DFT results

formula	symmetry	system	lab value	method	remark	total magnetic moment per atom [μB per atom]
Cu2MnFeO4	C2/c, No. 15	-	-	DFT-r2SCAN	-	1.12
YZrFe2Co2	Imm2	-	-	DFT-PBEsol	-	0.81
Ni2Cu3	R-3m, No. 166	uniaxially strained by +1% along [0001]	-	DFT-PBEsol	doubtful	0.06
CaCu5-type LaCo5	P6/mmm	+1.5% biaxial strain in the (0001) plane	unstrained LaCo5 (CaCu5 type, P6/mmm): saturation moment per atom = 1.18 μB	DFT-PBE	-	1.16
BaCuCoF7	C2, No. 5	-	-	DFT-r2SCAN	-	0.00
MnCoW2O8	P2	-	-	DFT-PBEsol	-	0.64
Li4Fe2OF8	Cc, No. 9	-	-	PBE+U	-	0.00
Li4Nb3Mn3Te2O16	Cm, No. 8	-	-	DFT-PBE	not the ground state	0.50
Tl3CeF6	Fm-3m	-	-	WC	-	0.07
cubic SRO	-	-	SrRuO3 (perovskite): saturation moment per atom = 0.32 μB (approximate, ground state)	HSEsol	doubtful	0.43
L10 NiFe	P4/mmm, No. 123	-	NiFe (alloy, Fm-3m): saturation moment per atom = 1.64 μB (magnetic induction)	DFT-r2SCAN	-	1.74
NaCoW2O8	P2/c, No. 13	-	-	PBE+U	-	0.33
Heusler MnFe2Si	-	uniaxially strained by -1.2% along [111]	unstrained MnFe2Si (L2_1, Fm-3m): saturation moment per atom = 0.583 μB	DFT-PBEsol	-	0.75
Co3NiCu3Zn	P-6m2, No. 187	-	-	DFT-PBE	-	0.62
MnAlF5	Cmcm, No. 63	-	-	PBE+U	-	0.00
TiYAl2O6	P4/mmm, No. 123	at 20 gigapascals	-	DFT-PBE	-	0.10
Ba2NiTeO6	R-3m, No. 166	-	-	DFT-r2SCAN	-	0.00
ReCoCuPb	F-43m, No. 216	cell parameters taken from MnCoCuPb	-	WC	-	0.61
Mg2Co3Fe3C2	P-4m2	-	-	LAK	-	1.14
europium digermanide	P6/mmm, No. 191	-	-	DFT-PBEsol	-	2.29
CdI2-type ferrous bromide	P-3m1, No. 164	uniaxial ε_[11-20] = +2%, ε⊥ = 0	unstrained FeBr2 (P-3m1): saturation moment per atom = 1.416 μB (in a saturating field, 4.2 K, magnetization above the metamagnetic transition at 3.15 T)	DFT (LDA)	-	1.33
Mn2SSe	P-6m2	at 10 GPa	-	DFT-PBEsol	-	0.00
rock-salt gadolinium mononitride	-	-	saturation moment per atom = 3.3 μB (0 K)	DFT-HSE06	-	3.50
ScAg2CoF7	Imma, No. 74	-	-	DFT-r2SCAN	-	0.00